formula & symmetry & case & experiment & functional & remark & result \\
\hline
IrCoGeSi & P21 & +1% uniaxial strain along [001] & - & PET-OMat-S (machine-learned potential) & - & volume 13.4 Å³/atom \\
Mn2CoO3 & Immm & -0.8% biaxial strain in the (001) plane & - & MACE-MPA-0 (machine-learned potential) & - & volume 11.1 Å³/atom \\
orthorhombic ZrSi$_2$O$_6$ & No. 21 & - & - & GGA-PBE & - & volume 17.5 Å³/atom \\
AlIn3P4 & P-43m & - & - & PET-OMat-S (machine-learned potential) & - & Vickers hardness (empirical estimate) 5.113 GPa; longitudinal speed of sound in a polycrystal 5.156 km/s; transverse speed of sound in a polycrystal 2.861 km/s; elastic Debye temperature 325.1 K \\
rhombohedral Sc$_2$O$_3$ & No. 167 & pressure: 4 GPa & Sc2O3 (Ia-3) at ambient pressure: band gap = 6.0 eV (approximate) & LDA & - & computed band gap 4.10 eV \\
4H-ZnS & - & input structure: variant 2 in space group P63mc & a = 3.82, c = 12.48 Å (4H); ZnS (wurtzite, P63mc): density = 4 g/cm³ (293 to 298 K) & GGA-PBE & - & density 4.018 g/cm³; mean distance to the nearest neighbour 2.355 Å; lattice constant a 3.845 Å; lattice constant c 12.58 Å; shortest distance from Zn to another atom 2.355 Å \\
orthorhombic GaBN$_2$ & No. 25 & - & - & PBE0@PBE & - & computed smallest direct gap 4.449 eV \\
tetragonal SrCaZr$_2$O$_6$ & No. 123 & - & - & GGA-PBE & - & mean electron mass 0.49 m_e \\
Mn2Ni4InGa & R-3m & - & - & vdW-DF-cx & - & density of states within about 0.2 eV of the Fermi level 0.662 states/eV per atom; spin polarisation near the Fermi level -27.88 %; largest spin moment on one atom 3.426 μB \\
trigonal CoPt$_2$Ni$_2$Si$_4$ & No. 156 & - & - & SevenNet-0 (machine-learned potential) & - & elastic constant C44 4.48 GPa; Poisson's ratio (Hill average) 0.444 \\
rhombohedral ordered Sc$_{0.6}$Al$_{0.4}$N & No. 166 & ε$_{biax}$ = -3% in the (0001) plane & - & GGA-PBE & - & energy relative to the unstrained cell 32.34 meV/atom; mean in-plane stress, positive in tension -17.69 GPa \\
trigonal ordered Mg$_{0.25}$Zn$_{0.75}$Se & No. 156 & ε$_{biax}$ = +1.5% in the (0001) plane & - & HSE & - & computed band gap 2.36 eV \\
LaAgO2 & R-3m & at 5 GPa & - & GGA-PBEsol & - & change in volume -4.380 % \\
Pd3Ir & Pm-3m & - & - & GGA-PBEsol & - & volume 14.3 Å³/atom \\
AsBr3Ca3 & Pm-3m & - & - & PET-MAD-S 1.6 (machine-learned potential) & - & shear modulus (Hill average) 24.90 GPa; Young's modulus (Hill average) 60.63 GPa; elastic constant C11 86.48 GPa; elastic constant C12 10.42 GPa; elastic constant C44 18.63 GPa; Poisson's ratio (Hill average) 0.217 \\
monoclinic PdPt$_3$O$_3$Te & No. 6 & - & - & GGA-PBEsol & - & lowest optical phonon at the zone centre (negative if imaginary) 34.79 cm⁻¹ \\
tetragonal ordered Zn$_{0.5}$Hg$_{0.5}$I$_2$ & No. 115 & under uniaxial strain of -1.6% in the [100] direction & - & HSE06@PBE & - & computed band gap 2.47 eV \\
m-ZrO$_2$ & - & - & smallest direct gap = 5.3 eV (monoclinic, electron energy loss spectroscopy) & r²SCAN & - & computed smallest direct gap 4.181 eV \\
tetragonal La$_2$GaAlO$_6$ & No. 123 & - & - & MACE-MPA-0 (machine-learned potential) & without LO-TO splitting & top optical phonon 649 cm-1 \\
trigonal PbZnSSe & No. 156 & - & - & GGA-PBEsol & doubtful: the gap is so narrow that the bands may be inverted & hole mass (harmonic mean over directions) 0.191 m_e \\
monoclinic ordered Ge$_{0.1875}$Si$_{0.8125}$ & No. 6 & ε$_{biax}$ = -1.5% in the (001) plane & - & GGA-PBE & doubtful: the k-points may have missed a band edge, or a crossing of bands & mean electron mass 0.39 m_e \\
tetragonal CrMn$_2$GaN & No. 123 & (001) biaxial strain, ε$_∥$ = -3%, ε$_⊥$ = 0 & - & LDA & doubtful & energy relative to the unstrained cell 42.24 meV/atom \\
rhombohedral TaNb$_6$N$_7$ & No. 166 & - & - & r²SCAN+SOC & doubtful: it includes the strain energy of another functional's geometry & energy of formation -1.09 eV/atom \\
orthorhombic ordered Ge$_{0.5}$Si$_{0.5}$O$_2$ & No. 69 & - & - & GGA-PBEsol & - & mean electron mass 0.53 m_e \\
cubic Fe & No. 225 & - & Fe (Im-3m): volume = 11.76 Å³/atom (298 K, diffraction) & SevenNet-l3i5 (machine-learned potential) & - & volume 10.7 Å³/atom \\
tetragonal PbCdSe$_2$ & No. 123 & - & - & PET-OMAD-S (machine-learned potential) & - & lowest optical phonon at the zone centre (negative if imaginary) 24.69 cm⁻¹ \\
trigonal Li$_3$CuCr$_2$F$_{12}$ & No. 147 & - & - & PBE+U & - & net moment 0.22 μB/atom \\
GeSi3 & P3m1 & - & - & GGA-PBE & - & volume 21.3 Å³/atom \\
monoclinic ZrS$_2$ & No. 14 & - & - & r²SCAN & - & computed smallest direct gap 1.309 eV \\
CuAu-ordered In$_{0.5}$Ga$_{0.5}$Sb & - & - & - & LDA & - & energy of formation -0.09 eV/atom \\
trigonal VPt$_2$S$_3$Se$_3$ & No. 156 & - & - & GGA-PBEsol & - & density of states within about 0.2 eV of the Fermi level 0.293 states/eV per atom; spin polarisation near the Fermi level 72.36 %; largest spin moment on one atom 1.240 μB \\
ordered GeS$_{0.5}$Se$_{0.5}$ & - & 2D sheet, strained +2% along both in-plane axes & - & PBE+SOC & - & electron affinity 3.43 eV \\